Simulation summary

When the Bi2ZnSr6 (10-10) surface (P-62m) (15.3 Å thick layer) is calculated with BEEF-vdW, the computed E_gap is 0.00 eV.

When the RhW (101) surface (P4/mmm) (11.2 Å thick layer) is calculated with r²SCAN, the computed E_gap is 0.00 eV. As measured, bulk RhW (phase not stated) has a band gap of 0 eV (a metal, no gap).

When ZrMo3S6Te2 (Imm2) is calculated with r²SCAN, the computed E_gap is 0.00 eV.

We ran GGA-PBEsol on the AlNiCoRu (100) surface (I-4m2) (5.4 Å thick layer) and found that its computed E_gap is 0.00 eV.

We ran DD-r2SCANH on KBaHgSb (F-43m) (remark: doubtful: the k-points may have missed a band edge, or a crossing of bands) and found that its computed E_gap is 1.50 eV.

We ran GGA-PBEsol on SnMgRb2Te4 (I-42m) and found that its computed E_gap is 0.96 eV.

When Sn2In3Ag2 (C2/m) is calculated with r²SCAN, the computed E_gap is 0.00 eV.

We ran SCAN+rVV10 on MoZrGe (Pnma) and found that its computed E_gap is 0.00 eV.

We ran LDA on the (010) surface of V3B4 (Immm) (6.0 Å film) and found that its computed E_gap is 0.00 eV.

When Y2AgSe (Cmcm) is calculated with HSEsol, the computed E_gap is 0.00 eV.

We ran LDA on the AlFe2W (110) surface (P4/mmm) (16.1 Å thick layer) and found that its computed E_gap is 0.00 eV.

We ran vdW-DF3-opt1 on a (11-20) film of Mg4Pt2GaGe (about 11 Å thick (on the ordered crystal's own axes)) and found that its computed E_gap is 0.00 eV.

When the (010) surface of VGaO3 (Cmcm) (6.0 Å film) is calculated with HSE (remark: not the ground state), the computed E_gap is 2.28 eV.

When the (010) surface of Hf2Ta3Si4 (P21/c) (10.2 Å film) is calculated with HISS, the computed E_gap is 0.00 eV.

When the Na2CsH2F (010) surface (Immm) (4.6 Å thick layer) is calculated with HSE, the computed E_gap is 4.17 eV.

When the (11-20) surface of Zr2InN (R-3m) (6.5 Å film) is calculated with HSE12s, the computed E_gap is 0.00 eV.

We ran r2SCAN+D4 on ordered Mg0.25Zn0.75O (I4/mmm) and found that its computed E_gap is 2.04 eV. Measurements on Mg0.25Zn0.75O (alloy, P63mc) find a band gap of 3.83 eV (film, optical absorption).

We ran rev-vdW-DF2 on ordered CuSi0.5Ge0.5O3 (Pmm2) and found that its computed E_gap is 0.00 eV.

When the CoFe3Mn3 (11-20) surface (R3m) (3.6 Å thick layer) is calculated with GGA-PBEsol (remark: not the ground state; doubtful), the computed E_gap is 0.00 eV.

When a sheet of Bi4Sb2S2Te7 (P1) (1 layer) is calculated with HSE06+D3(BJ), the computed E_gap is 1.21 eV.

We ran BEEF-vdW on ordered Ag2Te0.5SeS1.5 (C2/m) and found that its computed E_gap is 0.00 eV.

We ran r2SCAN+D3(BJ) on an ultrathin sheet of La2SeF2Cl2 (R-3m) (2-layer stack) and found that its computed E_gap is 3.07 eV.

When wurtzite manganese(II) selenide is calculated with SCAN+rVV10 (remark: not the ground state), the computed E_gap is 0.76 eV. Experimentally, MnSe (P63mc) has a band gap of 3.5 eV (nanostructure, optical gap).

When ordered AgBS0.5Se1.5 (C2) is calculated with HSE, the computed E_gap is 2.65 eV.

When the PdCo4 (11-20) surface (R-3m) (7.6 Å thick layer) is calculated with HSEsol, the computed E_gap is 0.00 eV.

When the (11-20) surface of Pb3Se2Te (P-3m1) (4.4 Å film) is calculated with GGA-PBEsol, the computed E_gap is 1.36 eV.

When MgSbAs (Cmc21) is calculated with sX-LDA, the computed E_gap is 0.00 eV.

When IrZrAs (P-62m) is calculated with SCAN+rVV10, the computed E_gap is 0.00 eV.

When the AlAu (100) surface (P4/nmm) (10.6 Å thick layer) is calculated with vdW-DF-cx, the computed E_gap is 0.00 eV. Experiment gives bulk AlAu (monoclinic B31, P21/m) a band gap of 0 eV (metallic, no gap).

When the (010) surface of Ti3Pt2PdZn2Al (Amm2) (6.4 Å film) is calculated with HISS, the computed E_gap is 0.00 eV.

When the (010) surface of In3Al2N2P3 (Imm2) (7.7 Å film) is calculated with HSE, the computed E_gap is 1.11 eV.

We ran DD-RSH-CAM on Pt3Cs2S4 (Fmmm) and found that its computed E_gap is 3.28 eV.